Compound, Symmetry, System, Theory, Remark, Result, lab value
triclinic YVS₄, "P1̄, triclinic", -, rVV10, -, V/N 25 Å^3/atom, -
HfZrMoCu, P4mm, -, HISS, -, computed VBM–CBM gap 0.0 eV, -
trigonal InGa₅P₅Sb, "P3m1, trigonal", "+2.4% (0001) biaxial strain, out-of-plane dimension fixed", HSE06, -, computed smallest valence-to-conduction band gap at the same k-point 0.375 eV; E_strained − E_unstrained 14.34 meV/atom; direction-averaged in-plane stress σip (positive for tension) 4.019 GPa, -
α-Ge₃N₄, -, +3.6% equibiaxial strain in (112̄0), PBEsol, without LO-TO splitting, highest Γ-point phonon frequency 833 1/cm, "unstrained Ge3N4 (Fd-3m): highest zone-centre phonon 856 cm⁻¹ (powder, Raman spectroscopy)"